Calculated properties

When tetragonal Y₄As₂O(001) in I4/mmm is calculated with r²SCAN+rVV10, the electron work function is 3.3 eV.
In experiments on NbSe2 (P63/mmc), the work function is 5.9 eV. When 2H-NbSe₂(0001) in P6₃/mmc is calculated with rev-vdW-DF2, the electron work function is 5.8 eV.
We ran r²SCAN+rVV10 on monoclinic BaTbAgS₃ in C2/m and found that its mean atomic volume is 25 Å³/atom.
We ran the study of doping limits (r²SCAN, against HSE06's band edges) on tetragonal CuHg₂BS₄ in I4̄ and found that its n-type dopability limit below the conduction-band minimum (CBM) is 0.46 eV, its E_F − E_V at the p-type doping limit is 0.12 eV and its doping limit (lesser of n-type and p-type) is 0.12 eV.
When tetragonal Ba₇HoCu₁₆O₁₆ in I4̄2m is calculated with GGA-PBEsol, the mean atomic volume is 16 Å³/atom.
When orthorhombic Hf₂ZrN₄(001) in Cmcm (another cut) is calculated with r2SCAN meta-GGA (remark: may be polar), the surface formation energy is 1.9 J/m².
When hexagonal AuZn₅(101̄1) in P6̄2m is calculated with r2SCAN meta-GGA, the surface formation energy is 1.0 J/m².
We ran r²SCAN+rVV10 on tetragonal GaSn₂Bi in I4̄2d and found that its shear modulus is 21 GPa and its elastic modulus is 55 GPa.
When monoclinic HgGeSe(100) in P2₁/m is calculated with r²SCAN+rVV10, the surface formation energy is 0.4 J/m².
We ran r2SCAN meta-GGA on monoclinic Ag₂CdSiSeS₃ in Cm and found that its mean atomic volume is 23 Å³/atom.
We ran r2SCAN meta-GGA on tetragonal Nb₂CuSi₂(310) in P4/mbm and found that its surface formation energy is 1.8 J/m².
When orthorhombic BaInP in Pnma is calculated with r2SCAN meta-GGA, the shear modulus is 27 GPa and the elastic modulus is 66 GPa.
When double perovskite Ca₃WO₆(001) is calculated with G0W0 from r²SCAN, with the vacuum from r²SCAN (remark: from the mean of two faces 1.0 eV apart; about 0.8 eV more on a face of like energy), the G0W0 electron affinity is 1.65 eV and the IP (G0W0, most stable surface) is 6.94 eV.
When full-Heusler Ni₂ZrIn is calculated with r²SCAN+rVV10, the magnetic moment is 0.0 μ_B/atom.
We ran r²SCAN+rVV10, against HSE06's band edges on a N interstitial defect in orthorhombic Bi₂S₃ in Pnma and found that its donor ionization energy is 1.04 eV, its E_A − E_V is 1.21 eV and its deepest defect level measured from the nearest band edge is 0.94 eV.
When monoclinic Cu₈In₇SbSe₈S₈(100) in C2 is calculated with r2SCAN meta-GGA, the surface formation energy is 0.4 J/m².
When Ta2Mo2C3 in C2/m is calculated with r2SCAN meta-GGA, the crystal density is 11.75 g/cc, the formation energy ΔE_cp relative to the most competing phases is 44 meV atom⁻¹, the cohesion energy is 7.53 eV/atom and the density of states at the Fermi level is 0.39 per eV per atom.
We ran r²SCAN+rVV10 on orthorhombic CuAsSe in Pnma and found that its compression modulus is 72 GPa.
We ran r²SCAN+rVV10 on layered monoclinic GeSe₂ (orbitals: Ge Se) and found that its calculated E_g (freestanding monolayer) is 2.18 eV.
When tetragonal BaGa₂I₆ in P4₂/m is calculated with HSE06 with spin-orbit coupling, the E_g,dir − E_g (HSE06+SOC) is 0.05 eV and the SOC-induced band gap narrowing (HSE06) is 0.11 eV.
In the lab, PtAs2 (Pa-3) shows a density of 10.58 g/cm³ (pyrite). We ran r2SCAN meta-GGA on sperrylite (PtAs₂) and found that its crystal density is 10.56 g/cc, its formation energy ΔE_cp relative to the most competing phases is -328 meV atom⁻¹ and its cohesion energy is 4.40 eV/atom.
When the (2-10) surface of Ca35RuN12Te18 in P1 is calculated with r²SCAN+rVV10 (remark: may be polar), the surface formation energy is 0.8 J/m².
When an Ag substitutional on Cd in orthorhombic CdBeTe₂ in Pna2₁ is calculated with the study of a defect (r²SCAN+rVV10, against HSE06's band edges), the formation energy of the defect with the Fermi level at mid-gap, under growth conditions that favour it is -0.38 eV.
We ran the study of a defect (r²SCAN, against HSE06's band edges, with one trapped carrier's self-interaction removed) on Li on Al's site in zinc-blende AlP in F-43m and found that its formation energy of the defect with the Fermi level at mid-gap, under growth conditions that favour it is 2.30 eV.
Experimentally, La4Sb3 (I-43d) has a formation enthalpy of -832.1 kJ/mol, or -1.232 eV/atom (300 K, direct-reaction isoperibol calorimetry). When anti-Th3P4-type La₄Sb₃ is calculated with r2SCAN meta-GGA, the heat of formation is -1.3 eV/atom.
When triclinic Cu₂₀TaO₁₂(AsO₄)₇ in P1 is calculated with r²SCAN+U, the shear modulus is 42 GPa and the elastic modulus is 110 GPa.
We ran r2SCAN meta-GGA on trigonal SrGaGe₂ in P3̄m1 and found that its mean atomic volume is 24 Å³/atom.
We ran G0W0 with spin-orbit coupling on HfZrS6 in Pm and found that its calculated energy band gap is 2.2 eV.
When hexagonal Hg₇Cd₄ in P6̄m2 is calculated with r²SCAN+rVV10 (remark: with most of the surface rearranged), the elongation of the equilibrium crystal shape is 1.01, the flatness of the Wulff polyhedron is 1, the area-weighted mean surface energy from the Wulff construction is 0.55 J/m², the nanoparticle formation energy (size 5 nm) is 0.110 eV/atom and the sphericity of the equilibrium crystal shape is 0.97.
When monoclinic SnSeS in P2₁/c is calculated with r²SCAN+rVV10, the self-trapped hole level depth is 0.70 eV and the hole self-trapping energy is 0.11 eV.
When Mg2Sn2Sb3P in C2 is calculated with r²SCAN+rVV10, the magnetic moment is 0.0 μ_B/atom.
When tetragonal KInSe₂ in I4̄2d is calculated with r²SCAN+rVV10, the crystal density is 4.11 g/cc, the formation energy ΔE_cp relative to the most competing phases is 52 meV atom⁻¹ and the cohesion energy is 3.30 eV/atom.